| compound | space group | case | theory | remark | result | lab value |
|---|---|---|---|---|---|---|
| AuAgSn | R3m | - | r²SCAN | - | volume 20.7 Å³/atom | - |
| PbNi3SnS2 | R-3m | - | rSCAN | doubtful: it includes the strain energy of another functional's geometry | formation energy -0.39 eV/atom | - |
| CdTe | I4/mmm | - | r²SCAN | - | calculated band gap 0.00 eV | CdTe (F-43m): band gap 1.45 eV (298 K) |
| LuTaO$_4$ | Cmmm | - | GGA-PBEsol | - | lowest optical phonon at the zone centre (negative if imaginary) -63.46 cm⁻¹; mean electronic relative permittivity 5.073; long-wavelength refractive index (mean over directions) 2.252 | LuTaO4 (M'-type fergusonite, P2/a, P2/c): electronic permittivity 4.18 (ceramic, 300 K, infrared reflectivity fit) |
| ZrMo$_2$ Laves phase | - | - | GGA-PBE | - | volume 18.3 Å³/atom | volume 18.15 Å³/atom (diffraction) |
| CoNi$_4$Cu$_5$ | P$\bar{6}$m2 | -3% (0001) biaxial strain | EAM (force field) | - | energy relative to the unstrained cell 24.55 meV/atom; mean in-plane stress, positive in tension -12.46 GPa | - |
| HfVSe$_4$ | - | sheet, uniaxial Δa/a$_0$ = +1%, with a the shortest lattice vector | PET-OMat-S (machine-learned potential) | - | energy relative to the unstrained cell 0.686 meV/atom; uniaxial stress, positive in tension 0.590 N/m | - |
| Ru$_5$Cu$_3$ | Im$\bar{3}$m | at a pressure of 8 GPa | GGA-PBE | - | density of states within about 0.2 eV of the Fermi level 1.381 states/eV per atom; spin polarisation near the Fermi level 48.78 %; largest spin moment on one atom 1.127 μB | - |
| FeCoPt | P3m1 | - | EAM (force field) | - | volume 12.3 Å³/atom | - |
| Ca$_2$Nb$_2$O$_7$ | Cmc2$_1$ | - | SevenNet-l3i5 (machine-learned potential) | - | formation energy -2.83 eV/atom | Ca2Nb2O7 (P21): formation enthalpy -3346 kJ/mol, or -3.153 eV/atom (298.15 K) |
| TaPt3S2Se6 | Pm | +2% biaxial strain in the (010) plane | PBE+D3(BJ) | - | longest distance from Se to its first shell of neighbours 3.148 Å; strain normal to the (010) plane -0.860 % | - |
| PbCdTe$_2$ | Cm | - | MS2 | doubtful: it includes the strain energy of another functional's geometry | formation energy -0.32 eV/atom | - |
| NiPt | Pm-3m | - | PET-OMat-S (machine-learned potential) | - | formation energy -0.02 eV/atom | NiPt (P4/mmm): formation enthalpy -19 kJ/mol, or -0.096 eV/atom (298 K, calorimetry) |
| kawazulite (Bi$_2$SeTe$_2$) | - | - | r²SCAN | doubtful: it includes the strain energy of another functional's geometry | energy relative to the Cm structure -104.8 meV/atom | - |
| TeSe$_5$ | C2 | -2.4% (001) biaxial strain | GGA-PBEsol | - | calculated band gap 0.00 eV | - |
| Ga$_5$NP$_2$As$_2$ | R3m | - | GGA-PBE | - | formation energy -0.22 eV/atom | - |
| Lu$_2$S$_2$Se | P$\bar{3}$m1 | - | PBE+D3(BJ) | without LO-TO splitting | highest zone-center phonon frequency 293 cm-1 | - |
| Pb$_2$ZrTiO$_6$ | Pmm2 | -2.25% (001) biaxial strain | GGA-PBEsol | doubtful | mean electron effective mass 1.06 m_e | - |
| PbSb$_2$O$_6$ | R$\bar{3}$m | at a pressure of 3 GPa | GGA-PBEsol | - | calculated smallest direct gap 2.327 eV | - |
| TiSiO4 | Cmmm | +2% biaxial strain in the (001) plane, other dimensions held | MACE-MPA-0+D3(BJ) (machine-learned potential) | without LO-TO splitting | highest zone-center phonon frequency 808 cm-1 | - |
| rhombohedral BiFeO$_3$ | - | - | r²SCAN | doubtful: it includes the strain energy of another functional's geometry | formation energy -1.50 eV/atom | - |
| SnSSe | C2/m | uniaxially strained by +1% along [010] | PBEsol+D3(BJ) | doubtful: it includes the strain energy of another functional's geometry | energy relative to the unstrained cell 2.555 meV/atom | - |
| VFe$_2$Al | Fm$\bar{3}$m | -2% (110) biaxial strain | WC | - | energy relative to the unstrained cell 15.91 meV/atom; mean in-plane stress, positive in tension -10.86 GPa | - |
| wurtzite AlAs | - | - | r2SCAN+rVV10 | - | calculated band gap 2.07 eV | AlAs (cubic, F-43m): band gap 2.16 eV (indirect) |